Comparing methods with experiment: magnon bandwidth

Ca2CuO2Cl2 (I4/mmm): calculated: DFT-r2SCAN 517 meV; r2SCAN linear response 527 meV | experiment: 320 meV (highest magnon energy, at 15 K, by resonant inelastic x-ray scattering, on a single crystal)
Sr2CuO2Cl2 (I4/mmm): calculated: r2SCAN linear response 480 meV; DFT-r2SCAN 467 meV | experiment: 310 meV (highest magnon energy)
spinel CoRh2O4: calculated: r2SCAN+U fit to orders 5 meV; r2SCAN+U 5.1 meV | experiment: 3.8 meV (highest magnon energy, roughly, at 4 K, by inelastic neutron scattering, on a powder)
orthorhombic TmFeO3: calculated: DFT-r2SCAN 95 meV | experiment: 60 meV (highest magnon energy, roughly, at 7 K, by inelastic neutron scattering, on a single crystal)